Calculated properties

Mg3Cd (Pm-3m), +2.4% uniaxial strain along [001]; RPBE; lowest optical phonon at the zone centre (negative if imaginary) 106.9 cm⁻¹
Ta2GeO2, freestanding sheet; PBEsol; density of states within about 0.2 eV of the Fermi level 0.581 states/eV per atom
willemite-II Si3N4, 6 GPa; PBEsol; calculated smallest direct gap 4.197 eV; vs expt.: Si3N4 (Fd-3m) at ambient pressure: band gap = 5.05 eV
ZrSn3S8 (R-3m), -0.75% biaxial strain in the (0001) plane; PBEsol; hole mass (harmonic mean over directions) 0.922 m_e
FeMnB (Fmmm); PBE; density 7.492 g/cm³; mean distance to the nearest neighbour 2.143 Å; lattice constant a 4.205 Å; lattice constant b 7.140 Å; mean distance from the Mn site to its 15 nearest neighbours 2.489 Å
trigonal Ta5VC6 (P-3m1); revTPSS (remark: doubtful: it includes the strain energy of another functional's geometry); energy of formation -0.69 eV/atom
LaFeSi (P4/nmm), -1.5% uniaxial strain along [001]; PBEsol; calculated band gap 0.00 eV
rhombohedral TiSnMn2O6 (R3); PBE+U; net moment 0.00 μB/atom
trigonal Sc2Ge2Te5 (P-3m1), biaxially strained by +2% in the (0001) plane; rev-vdW-DF2; hole mass (harmonic mean over directions) 0.580 m_e; energy relative to the unstrained cell 5.528 meV/atom; mean in-plane stress, positive in tension 1.545 GPa
triclinic ordered Ga0.625Al0.375N (P1); GLLB-SC; calculated band gap 4.30 eV
monoclinic CrF2 (P21/c), +2.25% [100] uniaxial strain, lateral dimensions fixed; SevenNet-0+D3(BJ) (machine-learned potential) (remark: doubtful: it relaxed to a cell whose proportions differ from the given one's by over 8%); energy relative to the unstrained cell 1.059 meV/atom; uniaxial stress, positive in tension 1.083 GPa
tetragonal TaAs2 (I4/mmm); PBE; density of states within about 0.2 eV of the Fermi level 0.461 states/eV per atom; mean Fermi velocity 8.829 10⁵ m/s
Ta (Fm-3m); LDA; volume 17.7 Å³/atom; vs expt.: Ta (P-421m): volume = 18.41 Å³/atom (diffraction)
rhombohedral TiSi3O8 (R3m), +3.38% [0001]/[1-100] shear strain; LDA; mean distance to the nearest neighbour 1.622 Å; shortest distance from Si to its first shell of neighbours 1.598 Å; longest distance from Si to its first shell of neighbours 1.628 Å
rhombohedral Al2Ru4NbTi (R-3m), biaxially strained by -1% in the (0001) plane; PBE; density of states within about 0.2 eV of the Fermi level 0.556 states/eV per atom; energy relative to the unstrained cell 3.413 meV/atom; mean in-plane stress, positive in tension -3.902 GPa
BiSbSeTe2, sheet, +1% biaxial strain in its plane; HSE06 (remark: doubtful); electron affinity 4.42 eV
tetragonal PbPt6Sb (P4/mmm); MACE-MPA-0 (machine-learned potential); bulk modulus 186 GPa
rhombohedral ordered PbS0.5Te0.5 (R-3m); PBE; density 7.690 g/cm³; mean distance to the nearest neighbour 3.091 Å; lattice constant a 4.440 Å; lattice constant c 21.78 Å; mean distance from the Pb site to its 6 nearest neighbours 3.145 Å
orthorhombic SnGe2O6 (C222); HSE06@PBE; calculated band gap 4.57 eV
SiO2 (C2), +2% biaxial strain in the (001) plane; PBE; volume 17.9 Å³/atom; vs expt.: unstrained SiO2 (P3121): volume = 12.56 Å³/atom (diffraction)
rock-salt ScN (Fm-3m); AM05; shear modulus (Hill average) 166.0 GPa; Young's modulus (Hill average) 393.5 GPa; elastic constant C11 420.2 GPa; elastic constant C12 102.8 GPa; elastic constant C44 170.9 GPa; Poisson's ratio (Hill average) 0.186
monoclinic MnSiCO (Cm), +1.5% biaxial strain parallel to (001), zero out-of-plane strain; PBE; calculated band gap 1.24 eV
orthorhombic ordered Sn0.5Si0.5O2 (Cmmm); PBEsol; mean electron mass 0.27 m_e
Mo2ZrO8, freestanding sheet, biaxial strain ε∥ = +0.5%; HSE06@PBE; calculated smallest direct gap 5.161 eV